DFT results

1. Cu8FeO22Sr6Y3 (P2/m): r2SCAN+U cell volume per atom 12.3 Å3/atom
2. AcCuMg2 (Cmcm): r2SCAN meta-GGA cell volume per atom 25.1 Å3/atom
3. Ti5O2 (C2/m): r2SCAN meta-GGA cell volume per atom 12.9 Å3/atom
4. Si3Y4 (I-43d): r2SCAN meta-GGA cell volume per atom 24.3 Å3/atom
5. Fe7Co (R-3m): r2SCAN meta-GGA cell volume per atom 11.6 Å3/atom
6. Li3MoO4 (I-42m): r2SCAN meta-GGA cell volume per atom 9.0 Å3/atom
7. Zr2PS (R3m): r2SCAN meta-GGA cell volume per atom 18.4 Å3/atom
8. CuO4Tm2 (Cmce): r2SCAN+U cell volume per atom 12.0 Å3/atom
9. Ti2Ge (P-62m): rev-vdW-DF2 cell volume per atom 16.1 Å3/atom
10. chalcopyrite AgGaS2 (I-42d): r2SCAN+rVV10 cell volume per atom 21.2 Å3/atom; vs expt.: volume 21.15 Å³/atom (diffraction)
11. AlCo2O4 (Imma): r2SCAN meta-GGA cell volume per atom 9.4 Å3/atom
12. Fe3InGe2 (P6/mmm): r2SCAN meta-GGA cell volume per atom 15.6 Å3/atom
13. LuZnGaO4 (R3m): r2SCANh cell volume per atom 11.9 Å3/atom
14. La4Mg (I4/m): r2SCAN meta-GGA cell volume per atom 34.2 Å3/atom
15. AgTa2Te4 (Pm): r2SCAN+rVV10 cell volume per atom 25.7 Å3/atom
16. SrIn2 (P63/mmc): optB86b-vdW cell volume per atom 29.2 Å3/atom
17. PbS4Tl2Zr (C2/c): r2SCAN meta-GGA cell volume per atom 26.0 Å3/atom; vs expt.: volume 25.31 Å³/atom (296 K, diffraction)
18. InLi2Ni (F-43m): r2SCAN+rVV10 cell volume per atom 14.5 Å3/atom
19. LaGeS3 (P21/c): r2SCANh cell volume per atom 24.1 Å3/atom
20. CdPSbSn (Cc): r2SCAN meta-GGA cell volume per atom 29.8 Å3/atom
21. BaGe2In2 (P-3m1): r2SCAN+rVV10 cell volume per atom 28.0 Å3/atom
22. NiAs-type AuSn: rev-vdW-DF2 cell volume per atom 23.4 Å3/atom; vs expt.: volume 22.35 Å³/atom (diffraction)
23. Sr3Ta2O8 (R-3m): r2SCANh cell volume per atom 15.7 Å3/atom
24. trizinc divanadate (Cmce): r2SCAN+rVV10 cell volume per atom 10.9 Å3/atom
25. Ti3In (I4/mmm), no spin: r2SCAN meta-GGA cell volume per atom 18.0 Å3/atom
26. O4Sc2Y (Pm): r2SCAN meta-GGA cell volume per atom 11.6 Å3/atom
27. BiCa3P (Pm-3m): HSE06 hybrid DFT cell volume per atom 31.7 Å3/atom
28. FeNiAl5 (Cmcm): r2SCAN meta-GGA cell volume per atom 13.6 Å3/atom
29. I2OSr2 (Ibam): r2SCAN+rVV10 cell volume per atom 31.4 Å3/atom; vs expt.: volume 31.09 Å³/atom (173 K, diffraction)
30. Ga3PdSc3 (C2/m): r2SCAN meta-GGA cell volume per atom 19.0 Å3/atom
31. Cu2GaO2(BO3) (P21/c): r2SCAN+U cell volume per atom 9.6 Å3/atom
32. GeYZn (P63/mmc): r2SCAN meta-GGA cell volume per atom 20.1 Å3/atom